Computed values

Calculations on Hf2RuZn [P4/mmm] with PET-OMat-S (machine-learned potential) yield an average volume per atom of 18 Å³ per atom.
With HISS, we obtain for ordered ZnSn₀.₅Ge₀.₅P₂ [#82] an average volume per atom of 21 Å³ per atom.
With DFT (PBEsol), we obtain for ordered W₀.₇₅Mo₀.₂₅ [#25] an average volume per atom of 16 Å³ per atom.
With HSE06 hybrid DFT, we obtain for MgNi₃S₄ [#215] an average volume per atom of 17 Å³ per atom.
With BEEF-vdW, we obtain for Ti₃Ir₂Ga₃ [#189] an average volume per atom of 16 Å³ per atom.
Calculations on LiCuInAlSe4 [I-4] with rSCAN yield an average volume per atom of 24 Å³ per atom.
With HSE06 hybrid DFT, we obtain for Ni3Si [Pm-3m] (+1% uniaxial strain along [110]) an average volume per atom of 10 Å³ per atom.
With PET-OMAD-S (machine-learned potential), we obtain for BaRh₂GeAs [#42] an average volume per atom of 21 Å³ per atom.
With BEEF-vdW, we obtain for beta-krypton difluoride an average volume per atom of 22 Å³ per atom.
With GFN1-xTB (tight binding), we obtain for Pb₄CdSe₂Te₃ [#160] an average volume per atom of 28 Å³ per atom.
Calculations on HfPtSe₂Te₂ [#12] with r2SCAN+rVV10 yield an average volume per atom of 25 Å³ per atom.
With MS-PBEl, we obtain for molybdenum mononitride [#194] an average volume per atom of 10 Å³ per atom. In experiments on MoN (P63mc), the volume is 10.01 Å³/atom (diffraction).
Calculations on TiNb [Pm-3m] with mBEEF yield an average volume per atom of 17 Å³ per atom.
With MACE-MPA-0 (machine-learned potential), we obtain for Cs₂PbI₄ [#12] an average volume per atom of 51 Å³ per atom.
Calculations on PdSnSe₃ [#12] with rVV10 yield an average volume per atom of 27 Å³ per atom.
Calculations on B2PSb [R3m] with revTPSS yield an average volume per atom of 15 Å³ per atom.